First-principles data

## LiBr, 2D form
hybrid DFT (HSE06) results
computed smallest valence-to-conduction band gap at the same k-point: 6.576 eV

## monoclinic ordered Ga0.5Al1.5O3 (Cm, monoclinic), +1.5% biaxial strain in the (001) plane, other dimensions held
DFT-PBEsol results
computed band gap: 3.6 eV
experiment: Ga0.5Al1.5O3 (alloy, R-3c): band gap = 7.88 eV (film, XPS energy-loss onset)